Computed values

| formula | space group | case | observed | functional | remark | result |
|---|---|---|---|---|---|---|
| ThFe₂ | Fd3̄m | pressure: 12 GPa | ThFe2 (I4/mmm) at ambient pressure: volume 26.69 Å³/atom (diffraction) | r2SCAN+rVV10 | - | volume 15.6 Å³ per atom |
| ZrS | P4/nmm | -1.5% biaxial strain parallel to (001) | - | DFT-LDA | - | density of states within about 0.2 eV of the Fermi level 0.658 states/eV per atom; energy relative to the unstrained cell 8.834 meV/atom; mean in-plane stress, positive in tension -5.386 GPa |
| Ge₃Si | R3m | under +3.6% shear between [0001] and [112̄0] | - | GW (G₀W₀@PBE) | - | theoretical band gap 0.66 eV |
| Sr5Cr2C6 | R-3m | - | - | DFT (PBE) | - | lattice constant a 5.744 Å; lattice constant c 27.75 Å |
| KLaNbRuO₆ | F4̄3m | uniaxial [111] strain of +3%, laterally clamped | - | r2SCAN meta-GGA | doubtful | net moment 0.10 μB per atom |
| 3C-GeC | - | -2.25% biaxial strain parallel to (110) | - | DFT-LDA | - | hole mass (harmonic mean over directions) 0.413 m_e; energy relative to the unstrained cell 19.91 meV/atom; mean in-plane stress, positive in tension -11.77 GPa |
| SnGeS₂ | - | sheet, uniaxial strain of -1.5% in the sheet plane, transverse to the shortest primitive vector | - | HSE06@PBE | - | electron affinity 3.54 eV |
| Mg₂CdCaSe₄ | Cm | +2% biaxial strain parallel to (001) | - | r2SCAN meta-GGA | - | hole mass (harmonic mean over directions) 0.859 m_e; energy relative to the unstrained cell 3.512 meV/atom; mean in-plane stress, positive in tension 0.991 GPa |
| Pb2TeS | P4/mmm | - | - | DFT (PBEsol) | - | volume 29.9 Å³ per atom |
| ScNbO₄ | Cmmm | - | - | r2SCAN meta-GGA | - | hole mass (harmonic mean over directions) 2.047 m_e |
| Ni3AuIn2 | P-3m1 | - | - | MACE-MPA-0 (machine-learned potential) | - | shear modulus (Hill average) 36.76 GPa; Young's modulus (Hill average) 101.1 GPa; elastic constant C11 216.5 GPa; elastic constant C12 110.6 GPa; elastic constant C13 79.92 GPa; elastic constant C33 241.8 GPa |
| NbReS₃Te | P3m1 | - | - | PBE+D3(BJ) | - | energy of formation -0.68 eV per atom |
| GeSi₄C₅ | P3m1 | - | - | PET-OMat-S (machine-learned potential) | - | energy of formation -0.13 eV per atom |
| PtPdGe | I4̄m2 | - | - | DFT (PBEsol) | - | resistivity times mean free path, ρλ (in the basal plane) 17.59 10⁻¹⁶ Ω m²; resistivity times mean free path, ρλ (along c) 6.541 10⁻¹⁶ Ω m² |
| YHfFe₄ | F4̄3m | - | - | PET-OMat-S (machine-learned potential) | - | volume 14.8 Å³ per atom |
| Cs₂Ni₃ZrF₁₂ | R3̄m | - | - | PBE+U | - | largest spin moment on one atom 1.840 μB |